crystal  symmetry  system  functional  remark  theoretical bandgap [eV]  measured
Pb3SSe2  P-3m1  -  PBE0  -  1.2  -
Rb$_3$BAs$_2$  C2/c  applied [001]–[010] shear of +3.6%  B3PW91  -  2.5  -
Ag$_3$Cu$_2$In  P-6m2  -  HSE03  -  0.0  -
NaY$_2$AgSe$_4$  P2/m  uniaxial [010] strain of -3%, laterally clamped  r2SCAN0  -  3.2  -
RbKAlF$_5$  Pmmm  -  DD-RSH-CAM+SOC  -  13.5  -
Cd$_2$Zn$_5$S$_4$Se$_3$  R3m  -  hybrid DFT (HSE06)  -  1.7  -
MgYAlPb$_2$  P3m1  -  HISS  -  0.0  -
YSc3O8  Cm  -1.6% biaxial strain in the (010) plane  WC  -  3.5  -
Pt5Se6Te4  P3m1  +2.25% uniaxial strain along [11-20], other dimensions held  rVV10  -  0.0  -
platinum  Fm-3m  +1% biaxial (110) strain at constant perpendicular cell length  DFT (PBEsol)  -  0.0  unstrained Pt (Fm-3m): band gap 0 eV (a metal, no gap)
ordered Al$_{0.25}$In$_{0.75}$Se  Pm-3m  using the AlIn$_3$Te$_4$ cell parameters  hybrid DFT (HSE06)  -  0.0  -
Laves phase CsBi$_2$  -  -  WC  -  0.0  band gap 0 eV (a metal, no gap)
La$_2$PdZnAs$_2$O$_2$  P-4m2  uniaxial [100] strain of +1.6%  DFT (r2SCAN)  -  0.0  -
Mo$_3$PtSe$_8$  R-3  -  hybrid DFT (HSE06)  -  0.0  -
ordered LaP$_{0.5}$Sb$_{0.5}$  P4/mmm  using the La$_2$AsSb cell parameters  r2SCAN+rVV10  -  0.0  -
TaVPt$_2$Al$_2$  P-4m2  -  HSEsol+SOC  -  0.6  -
RbGaAsH  P3m1  -  WC  -  0.9  -
BeHgS$_2$  Cm  biaxially strained by +0.75% in the (001) plane  DFT (LDA)  -  1.0  -
NiPdAg$_2$O$_4$  P2/m  biaxially strained by -1% in the (001) plane  hybrid DFT (HSE06)  -  1.0  -
ScIrCu  Cmcm  -  HSEsol+SOC  -  0.0  -
half-Heusler TiPtGe  F-43m  -  N12-SX  -  1.7  -
CdHgS2  I-42d  +1.5% biaxial strain in the (100) plane, other dimensions held  RS-DDH  -  1.1  -
Pb4S3Se  I4/mmm  -  r2SCAN50+SOC  -  1.7  -
SrMg3La2  P4/mmm  -  sX-LDA  -  0.0  -
hexagonal Pd$_2$Ge  -  +3% biaxial (0001) strain at constant perpendicular cell length  HISS  -  0.0  -
BeCdO2  I-42d  at 4.5 GPa  SOGGA  -  1.5  -
MnRe$_3$Ga$_4$Si$_4$  I4mm  -  HISS  -  1.1  -
MgCdZnSe$_3$  P3m1  -  DFT (r2SCAN)  -  1.6  -
BeCd4S2Se3  R3m  -  DSH+SOC  -  1.9  -
beryllium telluride  F-43m  applied [110]–[001] shear of +2.25%  hybrid DFT (HSE06)  -  2.6  unstrained BeTe (zinc blende, F-43m): band gap 2.8 eV (300 K, indirect, optical reflection)
Na$_2$YbCl$_4$  I4/mmm  -  DFT (r2SCAN)  doubtful: the gap is so narrow that the bands may be crossed or inverted  0.1  -
wurtzite zinc monoxide  P6$_3$mc  -  HSE12s  -  3.0  band gap 3.35 eV (wurtzite, 300 K, direct)